formula & space group & system & method & remark & result & measured \\
\hline
hafnium zirconium selenide HfZr$_2$Se$_6$ & - & As substituting for Se (As$_\text{Se}$) in a sheet, 1 of 24 replaced & r2SCAN+rVV10 & - & work function 5.97 eV & - \\
monoclinic In$_4$Ga$_4$AsP$_7$ & #6 & - & revTPSS & doubtful: it includes the strain energy of another functional's geometry & enthalpy of formation -0.24 eV/atom & - \\
triclinic GaBAl$_6$P$_8$ & #1 & - & r2SCAN+D3(BJ) & doubtful: it includes the strain energy of another functional's geometry & enthalpy of formation -0.59 eV/atom & - \\
cubic aluminum sulfide Al$_3$S$_4$ & #227 & neutral S vacancy (V$_\text{S}$), Al-rich environment, 56 atoms per supercell & revPBE+D3(BJ) & doubtful: it includes the strain energy of another functional's geometry & formation energy E$_f$ 0.67 eV & - \\
monoclinic TiPt$_3$SSe$_7$ & #6 & - & GGA-PBE & - & DOS within ~0.4 eV of E$_F$ 0.171 states/eV per atom & - \\
In$_2$Sb$_2$Te$_3$Se$_3$ & - & two-dimensional (2D) nanosheet & HSE06 hybrid DFT & doubtful & ionisation energy 5.46 eV & - \\
wurtzite InP & P63mc & - & CHGNet 0.3.0+D3(BJ) (machine-learned potential) & - & cell volume per atom 25.1 A^3/atom & InP (F-43m): volume = 25.27 Å³/atom (diffraction) \\
rhombohedral Mg$_3$P$_2$O$_8$ & #166 & - & GGA-PBEsol & - & density 3.470 g/cm3; mean nearest-neighbour (NN) spacing 1.646 Å; lattice constant a 5.194 Å; unit-cell edge length c 16.15 Å; mean bond length at the Mg site for 6-fold coordination 2.242 Å & Mg3P2O8 (monoclinic, P21/c): density = 2.74 g/cm³ \\
orthorhombic intermetallic FeCoNiPt & #44 & - & EAM (force field) & - & B$_0$ 179 GPa & - \\
NbPSe & Immm & (100) surface, 3.4 Å film & PET-MAD-S 1.6 (machine-learned potential) & - & surface energy per unit area 0.92 J m-2 & - \\
Ge2Sb2Se5 & P-3m1 & - & r2SCAN+rVV10 & - & lattice constant a 3.997 Å; unit-cell edge length c 16.19 Å; density 5.811 g/cm3; mean nearest-neighbour (NN) spacing 2.791 Å; mean spacing of neighbouring layers 16.19 Å & - \\
trigonal ordered ZnS$_{0.5}$Se$_{0.5}$ & #156 & neutral Zn vacancy (V$_\text{Zn}$) (next to 1 S and 3 Se), 36-atom supercell at -3% (0001) epitaxial strain & GGA-PBE & - & avg. 1NN radial relaxation around the defect (+ outward, − inward) -0.193 Å; maximum host-atom displacement Δr$_{max}$ 0.239 Å & - \\
trigonal MgHg$_2$S$_2$Se & #156 & (11-20) facet, t$_{film}$ = 6.3 Å & HSE06 hybrid DFT & - & ionisation energy 6.18 eV & - \\
LiAl3 & - & (100) film, about 10 Å thick, with Pb for the outermost Al & GGA-PBE & - & work function 3.72 eV & - \\
Heusler TiFe$_2$Sn & #225 & - & SevenNet-l3i5 (machine-learned potential) & - & cell volume per atom 13.8 A^3/atom & volume = 13.96 Å³/atom (diffraction) \\
Be2YTaSi2 & P-3m1 & (11-20) surface, 3.7 Å film & GGA-PBEsol & - & surface energy per unit area 2.15 J m-2 & - \\
beta-quartz silicon(IV) oxide & - & - & HSE06 hybrid DFT & - & theoretical E$_g$ 7.51 eV & SiO2 (amorphous, fused silica): band gap = 9.0 eV (298 K) \\
WSeTe & P-3m1 & neutral Te vacancy, 24-atom cell, from the pure elements & PET-MAD-S 1.6 (machine-learned potential) & doubtful: it includes the strain energy of another functional's geometry & formation energy E$_f$ 2.33 eV & - \\
tetragonal ordered Sn$_{0.5}$Si$_{0.5}$O$_2$ & #88 & - & rigid-ion Morse (force field) & - & cell volume per atom 10.1 A^3/atom & - \\
Al3InP4 & P-43m & neutral P vacancy, 32-atom cell, from the pure elements & GGA-PBEsol & - & formation energy E$_f$ 3.65 eV & - \\
HfTaSe4 & C2/m & sheet, 2 layers & PBE+D3(BJ) & - & work function 4.84 eV & - \\
cubic intermetallic Mo$_6$PtAl & #200 & - & GGA-PBEsol & - & lattice constant a 4.943 Å & - \\
orthorhombic intermetallic NiAg$_2$Al$_5$ & #25 & (110) facet, t$_{film}$ = 4.7 Å & GGA-PBEsol & - & DOS within ~0.2 eV of E$_F$ 0.353 states/eV per atom & - \\
chalcopyrite CGSe & #122 & - & WC & - & enthalpy of formation -0.41 eV/atom & formation enthalpy = -316.6 kJ/mol, or -0.8203 eV/atom \\